Calculations on In<sub>2</sub>AlScO<sub>6</sub> (R3) (-4.5% uniaxial deformation along [0001]) with PBEsol yield a lattice parameter a of 5.332 Å, a c of 13.36 Å, a crystallographic density D<sub>x</sub> of 6.023 g/cm³, a mean nearest-neighbour distance of 1.974 Å, a min. Sc–1NN distance of 2.040 Å and a maximum first-shell bond length around scandium of 2.163 Å. Calculations on TlMnBO3 (P63/mmc) with PBE+U yield a lattice parameter a of 5.465 Å and a c of 5.977 Å. Calculations on Mo<sub>2</sub>WN<sub>3</sub> (P-6m2) (-2% uniaxial deformation along [0001]) with PBEsol yield a lattice parameter a of 2.842 Å, a c of 16.70 Å, a crystallographic density D<sub>x</sub> of 11.87 g/cm³, a mean nearest-neighbour distance of 2.146 Å, a min. Mo–1NN distance of 2.140 Å and a maximum first-shell bond length around molybdenum of 2.165 Å. With PBEsol, we obtain for Ti<sub>3</sub>Ta<sub>4</sub>C<sub>7</sub> (Cm) ((001) in-plane biaxial strain of -1%) a lattice parameter a of 13.38 Å, a lattice parameter b of 3.076 Å, a c of 7.628 Å, a crystallographic density D<sub>x</sub> of 10.84 g/cm³, a mean nearest-neighbour distance of 2.151 Å and a min. C–1NN distance of 2.120 Å. Calculations on orthorhombic PdTi martensite (+4.5% uniaxial deformation along [010]) with PBE yield a lattice parameter a of 4.513 Å, a lattice parameter b of 2.925 Å, a c of 4.845 Å, a crystallographic density D<sub>x</sub> of 8.010 g/cm³, a mean nearest-neighbour distance of 2.733 Å and a min. Pd–1NN distance of 2.733 Å. Experimentally, PdTi (Pmma) has a = 4.56 Å (powder, X-ray diffraction, on the paper's own axes). With LDA, we obtain for MgO (Fm-3m) (-0.8% uniaxial strain along [111]) a lattice parameter a of 4.155 Å, a crystallographic density D<sub>x</sub> of 3.733 g/cm³, a mean nearest-neighbour distance of 2.077 Å, a min. Mg–1NN distance of 2.077 Å, a maximum first-shell bond length around magnesium of 2.077 Å and a mean transverse strain ε<sub>trans</sub> of 0.136 %. In experiments on unstrained MgO (fcc, Fm-3m), a = 4.2 Å. In experiments on unstrained MgO (periclase, Fm-3m), the density is 3.58 g/cm³ (298 K). Calculations on HfTiIr2Si4 (Pm) (at 3 GPa) with r2SCAN yield a lattice parameter a of 4.670 Å, a lattice parameter b of 3.849 Å, a c of 6.437 Å, a crystallographic density D<sub>x</sub> of 10.38 g/cm³, a mean nearest-neighbour distance of 2.407 Å and a min. Hf–1NN distance of 2.452 Å. Calculations on Zr<sub>4</sub>Hf<sub>2</sub>C<sub>3</sub>N<sub>3</sub> (C2/m) ((100) in-plane biaxial strain of -1.2%) with PBE yield a lattice parameter a of 10.42 Å, a lattice parameter b of 4.573 Å, a c of 6.484 Å, a crystallographic density D<sub>x</sub> of 9.045 g/cm³, a mean nearest-neighbour distance of 2.276 Å and a min. Zr–1NN distance of 2.287 Å. With PBEsol, we obtain for Sn<sub>2</sub>Cu<sub>3</sub>Co<sub>3</sub> (Pmm2) (-0.75% uniaxial deformation along [010]) a lattice parameter a of 4.252 Å, a lattice parameter b of 5.295 Å, a c of 4.575 Å, a crystallographic density D<sub>x</sub> of 9.753 g/cm³, a mean nearest-neighbour distance of 2.550 Å and a min. Co–1NN distance of 2.529 Å. Calculations on an ultrathin sheet of aluminium triiodide (AlI<sub>3</sub>) with r2SCAN yield a lattice parameter a of 7.009 Å, a mean nearest-neighbour distance of 2.764 Å, a separation of the outermost nuclei along the surface normal of 3.180 Å, a min. I–1NN distance of 2.764 Å and a maximum first-shell bond length around iodine of 2.764 Å. With PBEsol, we obtain for rock-salt KBr (Fm-3m) a lattice parameter a of 6.528 Å, a crystallographic density D<sub>x</sub> of 2.842 g/cm³, a mean nearest-neighbour distance of 3.264 Å and a shortest interatomic distance involving K of 3.264 Å. Measurements on it find a = 6.59 Å (rock salt, single crystal, X-ray diffraction) and a density of 2.75 g/cm³ (rocksalt). With r2SCAN, we obtain for O3-sodium cobalt oxide (+0.8% uniaxial deformation along [1-100]) a lattice parameter a of 2.900 Å, a c of 15.41 Å, a crystallographic density D<sub>x</sub> of 5.078 g/cm³, a mean nearest-neighbour distance of 2.028 Å, a min. Co–1NN distance of 1.936 Å and a maximum first-shell bond length around cobalt of 1.943 Å. In the lab, unstrained NaCoO2 (O3-type layered, R-3m) shows a = 2.886, c = 15.587 Å (300 K, hexagonal setting, synchrotron powder XRD).